DFT results

Within MACE-MPA-0 (machine-learned potential), AgInOSe [P3m1, no. 156] is found to have a volume of 21.4 Å³/atom.
Within PET-OMAD-S (machine-learned potential), Sc2InAlN4 [P2/m] (-2% biaxial strain in the (010) plane) is found to have a volume of 10.5 Å³/atom.
B27 titanium monosilicide (at 5 GPa) was studied in DFT (PBEsol), where its volume equals 14.1 Å³/atom.
LiCoF4 [P21/c, no. 14] (-1% uniaxial deformation along [100]) was studied in MACE-MPA-0 (machine-learned potential) (remark: not the ground state), where its volume equals 11.6 Å³/atom. In experiments on unstrained LiCoF4 (P21/c), the volume is 10.61 Å³/atom (diffraction).